First-principles data

| Crystal | Space group | System | Theory | Remark | Result | lab value |
|---|---|---|---|---|---|---|
| monoclinic Li5TcO6 | C2/m | - | HSE06 | - | calculated smallest direct band-gap energy Eg,dir 2.71 eV | - |
| tetragonal Ruddlesden-Popper Sr3Hf2O7 | I4/mmm | - | HSE06 | - | calculated E_gap 5.3 eV | - |
| ballistically displaced Hg in GaAs subjected to −1.5% strain | - | - | VASP (LDA) | - | threshold displacement energy 9.53 eV; barrier to recombination 0.187 eV | - |
| tetragonal BaIr2Sn2 | I4/mmm | (0 0 1)-oriented surface, another cut | r²SCAN | - | surface energy 0.8 J/m^2 | - |
| tetragonal ZrTiGe | I4/mmm | (0 0 1)-oriented surface | PET-MAD (on structures that it relaxed, not DFT) | - | activation energy for dissociative chemisorption of NH3(g) (ML potential energies and geometries) 0.43 eV; MLIP activation barrier Ea for dissociation of adsorbed NH3 at MLIP-optimized geometries 1.22 eV | - |
| zircon-type thorium silicate | - | - | r²SCAN+rVV10 | - | atomic volume 13 Å^3/atom | volume = 13.45 Å³/atom (diffraction) |
| diamond C(111) (θ_F = ⅔ ML, θ_H = ⅓ ML) under an applied strain of −2.5% | - | - | Our DFT code (LDA) | counted from the hydrogen-terminated face | change in surface stress (Δf) -1.00 N/m | - |
| Si(111) terminated with 2/3 H and 1/3 I under −1.5% strain | - | - | Our DFT code (r²SCAN) | - | ionization energy I 5.00 eV; electron affinity χs 4.38 eV | - |
| tetragonal VMo3As | P4/nmm | - | r²SCAN | - | E_f -0.2 eV/atom | - |
| rhombohedral La2ZnPtO6 | R-3 | - | r²SCAN | - | elongation of the crystal's equilibrium form 1; flatness of the minimum-surface-energy crystal shape 1.07; relative area of the most exposed facet family in the Wulff construction 34 %; Wulff-shape surface energy Σγ_hkl A_hkl/ΣA_hkl 1.35 J/m^2; formation energy of a 5-nanometer particle -2.314 eV/atom; sphericity (Wulff construction) 0.95 | - |
| CsBa2NbO5 | I4/mcm | - | r²SCAN | - | atomic volume 20 Å^3/atom | - |
| tetragonal NaPt3P | P4/nmm | (1 1 1)-oriented surface | r²SCAN | - | surface energy 1.3 J/m^2 | - |